Formula & Space group & System & Functional & Remark & Result & expt. \\
\hline
monoclinic ordered Si₀.₅Sn₀.₅ & C2/c & - & MACE-MPA-0 (machine-learned potential) & - & lowest optical phonon frequency at Γ (imaginary shown as negative) 61.21 cm^-1 & - \\
tetragonal AlLa₂O₆Sc & P4/mmm & - & PBEsol & doubtful & hole conductivity effective mass (directional harmonic mean) 0.752 m₀ & - \\
tausonite (O₃SrTi) & - & ε_[001] = +3%, uniaxial & rigid-ion Morse (force field) & - & lowest optical phonon frequency at Γ (imaginary shown as negative) 161.1 cm^-1 & - \\
LiAg2P & Fm-3m & - & SevenNet-l3i5 (machine-learned potential) & without LO-TO splitting & highest optical phonon frequency at Γ 302 cm^-1 & - \\
hexagonal CSi & P6̄m2 & - & rSCAN & - & N(E) within ~0.2 eV of EF 0.272 states/eV per atom; average Fermi velocity 11.17 10⁵ m/s & - \\
In4TeSeS2 & - & sheet & r2SCAN & doubtful & E_vac − E_VBM 6.15 eV & - \\
monoclinic HfSi₈Ti₃Zr₄ & Pm & +0.75% biaxial strain parallel to (001) & PBE & - & volume per atom 16.8 Å³ per atom & - \\
CrI2 & P21 & -3% uniaxial strain along [100] & HSE06 & - & computed VBM–CBM gap 2.11 eV & - \\
tetragonal NbO₆Sr₂Ti & P4/mmm & (001) biaxial strain, ε∥ = -3%, ε⊥ = 0 & PET-OMat-S (machine-learned potential) & - & total energy per atom referenced to zero strain 33.48 meV/atom; average in-plane stress (σxx + σyy)/2 (tensile > 0) -15.03 GPa & - \\
chalcopyrite AgAlTe₂ & - & - & HSE06 & - & computed VBM–CBM gap 1.99 eV & band gap 2.35 eV \\
CaHoPd2 & Fm-3m & +1.5% biaxial strain in the (001) plane & PBE & not the ground state & average Fermi velocity 0.393 10⁵ m/s; spin polarization ratio near the Fermi energy -95.34 %; maximum site-projected spin moment 3.592 μ_B & - \\
Heusler Co₂SnTi & - & - & PBE & - & bulk modulus B 166 GPa & - \\
GaTe & - & 2D slab & PBEsol & - & CBM effective mass 0.27 m₀ & - \\
trigonal CO₈Si₃ & P3m1 & - & PBEsol & - & E_form -2.28 eV/atom & - \\
CaPbF4 & P4/mmm & - & PBE & - & bulk modulus B 72 GPa & - \\
trigonal N₂TaZr & P3̄m1 & - & PET-OMat-S (machine-learned potential) & - & volume per atom 11.8 Å³ per atom & - \\